Calculated properties

rVV10 run on Ta6Te3S [Amm2] finished: density of states within about 0.4 eV of the Fermi level = 0.586 states/eV per atom, shear modulus (Hill average) = 27.82 GPa, Young's modulus (Hill average) = 72.75 GPa, highest zone-centre vibration of the computed cell = 286.1 cm⁻¹, energy of mixing from Ta3Te2 and Ta3S2 in the I4/mmm structure = 5.586 meV/atom, Poisson's ratio (Hill average) = 0.308
r2SCAN run on FeRh3Ga2 [P4/mmm] finished: density of states within about 0.4 eV of the Fermi level = 0.435 states/eV per atom, spin polarisation near the Fermi level = -43.07 %, highest zone-centre vibration of the computed cell = 264.1 cm⁻¹, largest spin moment on one atom = 3.431 μB
LAK run on Hf3ZrGe4 [Cm] finished: density of states within about 0.4 eV of the Fermi level = 0.332 states/eV per atom
HSE06 run on C3Y2Zr [C2/m, no. 12] finished: density of states within about 0.4 eV of the Fermi level = 0.508 states/eV per atom
HSE06 run on Ca3GaO [Pm-3m, no. 221] finished: density of states within about 0.4 eV of the Fermi level = 0.461 states/eV per atom
MS-B86bl run on Ag2CuHf8Ni [I4/mmm, no. 139] finished: density of states within about 0.4 eV of the Fermi level = 0.580 states/eV per atom
HISS run on molybdenum diselenide (MoSe2) [Pa-3, no. 205] finished: density of states within about 0.4 eV of the Fermi level = 0.022 states/eV per atom, spin polarisation near the Fermi level = -29.88 %, largest spin moment on one atom = 2.312 μB
AM05 run on MgMnPt2 [Pmmm, no. 47], uniaxial [110] strain of +2.25% finished: density of states within about 0.4 eV of the Fermi level = 0.360 states/eV per atom, largest spin moment on one atom = 3.826 μB
r2SCAN+SOC run on C2N4VZr5 [P-6m2, no. 187] finished: density of states within about 0.4 eV of the Fermi level = 0.282 states/eV per atom
PBEsol run on Al6NiRh4Ru [I4/mmm, no. 139] finished: density of states within about 0.4 eV of the Fermi level = 0.312 states/eV per atom, shear modulus (Hill average) = 105.9 GPa, Young's modulus (Hill average) = 271.4 GPa, elastic constant C11 = 357.2 GPa, elastic constant C12 = 111.9 GPa, elastic constant C13 = 152.3 GPa
rVV10 run on Se4Te4TiW3 [Pmm2, no. 25] finished: density of states within about 0.4 eV of the Fermi level = 0.429 states/eV per atom, shear modulus (Hill average) = 25.64 GPa, Young's modulus (Hill average) = 64.04 GPa, Poisson's ratio (Hill average) = 0.249
HISS+SOC run on BaSrCu3O5 [Amm2] finished: density of states within about 0.4 eV of the Fermi level = 0.207 states/eV per atom, energy of mixing from Sr2Cu3O5 and Ba2Cu3O5 in the Cmmm structure = 14.52 meV/atom
HSE06 run on titanium monotelluride (TiTe) [Pnma, no. 62], keeping the ZrTe lattice finished: density of states within about 0.4 eV of the Fermi level = 0.394 states/eV per atom
PBEsol run on AlMoSb [I4mm, no. 107] finished: density of states within about 0.4 eV of the Fermi level = 0.175 states/eV per atom
HSE06 run on FeNi4Pt4 [I4/mmm, no. 139] finished: density of states within about 0.4 eV of the Fermi level = 0.354 states/eV per atom, spin polarisation near the Fermi level = -42.14 %, largest spin moment on one atom = 3.675 μB
PBEsol run on MoNbTaW [I4/mmm, no. 139] finished: density of states within about 0.4 eV of the Fermi level = 0.697 states/eV per atom, shear modulus (Hill average) = 90.86 GPa, Young's modulus (Hill average) = 243.0 GPa, highest zone-centre vibration of the computed cell = 249.7 cm⁻¹, energy of mixing from Ta2WMo and Nb2WMo in the P4/mmm structure = -0.604 meV/atom, Poisson's ratio (Hill average) = 0.337 [lab value: MoNbTaW (Im-3m): Young's modulus 220 GPa]
PBEsol run on Ta2VN3 [P-62c] finished: density of states within about 0.4 eV of the Fermi level = 0.250 states/eV per atom, shear modulus (Hill average) = 183.5 GPa, Young's modulus (Hill average) = 460.8 GPa, elastic constant C11 = 535.2 GPa, elastic constant C12 = 232.7 GPa, elastic constant C13 = 152.5 GPa
PBEsol run on MoSi5Ge6 [P3m1] finished: density of states within about 0.4 eV of the Fermi level = 0.354 states/eV per atom, shear modulus (Hill average) = 40.54 GPa, Young's modulus (Hill average) = 104.5 GPa, elastic constant C11 = 135.2 GPa, elastic constant C12 = 51.92 GPa, elastic constant C13 = 48.03 GPa
HSE06 run on AlIr [P4/mmm, no. 123] finished: density of states within about 0.4 eV of the Fermi level = 0.214 states/eV per atom
HSE06 run on CeIn3Pt [I4mm, no. 107] finished: density of states within about 0.4 eV of the Fermi level = 0.335 states/eV per atom, spin polarisation near the Fermi level = 0.79 %, largest spin moment on one atom = 1.009 μB
TM run on Ga2In [C2/m, no. 12] finished: density of states within about 0.4 eV of the Fermi level = 0.418 states/eV per atom
r2SCAN run on Al4B2Hf3 [R32, no. 155] finished: density of states within about 0.4 eV of the Fermi level = 0.139 states/eV per atom, highest zone-centre vibration of the computed cell = 618.6 cm⁻¹
r2SCAN run on Cu2HfRh4Zr5 [I4mm, no. 107], (110)-plane biaxial strain: +4.5%, cell clamped out of plane finished: density of states within about 0.4 eV of the Fermi level = 0.871 states/eV per atom, energy relative to the unstrained cell = 65.20 meV/atom, mean in-plane stress, positive in tension = 12.11 GPa
LDA run on MoNb2W [P4/mmm, no. 123] finished: density of states within about 0.4 eV of the Fermi level = 0.687 states/eV per atom
AM05 run on MnNi2Pd [C2/m, no. 12] finished: density of states within about 0.4 eV of the Fermi level = 1.173 states/eV per atom, spin polarisation near the Fermi level = -1.65 %, largest spin moment on one atom = 3.441 μB
PBEsol run on Nb2PtTa2 [Cm, no. 8] finished: density of states within about 0.4 eV of the Fermi level = 0.847 states/eV per atom, shear modulus (Hill average) = 77.33 GPa, Young's modulus (Hill average) = 207.4 GPa, highest zone-centre vibration of the computed cell = 220.2 cm⁻¹, energy of mixing from Nb4Pt and Ta4Pt in the C2/m structure = -0.408 meV/atom, Poisson's ratio (Hill average) = 0.341
LDA run on N2TaTi [P31m, no. 157] finished: density of states within about 0.4 eV of the Fermi level = 0.421 states/eV per atom
PBEsol+D3 run on Ag4Au3Bi4Cu [I-42m, no. 121], keeping the Ag4CuAu3Sb4 lattice finished: density of states within about 0.4 eV of the Fermi level = 0.299 states/eV per atom
BEEF-vdW run on Au2Cu [C2/m] finished: density of states within about 0.4 eV of the Fermi level = 0.293 states/eV per atom
WC run on Au2CdMg5Pt4 [I4/mmm, no. 139], under 5 GPa finished: density of states within about 0.4 eV of the Fermi level = 0.247 states/eV per atom
PBEsol+SOC run on η-Mn3N2 [I4/mmm], +3% biaxial strain in the (001) plane finished: density of states within about 0.4 eV of the Fermi level = 0.458 states/eV per atom, largest spin moment on one atom = 3.354 μB, largest orbital moment on one atom, in size = 0.010 μB [lab value: unstrained Mn3N2 (I4/mmm): ordered moment 3.4 μB (for Mn, 11 K, neutron powder diffraction)]
PBEsol run on Ga9Mo2Ti [Fmmm, no. 69], keeping the TiMo2Al9 lattice finished: density of states within about 0.4 eV of the Fermi level = 0.426 states/eV per atom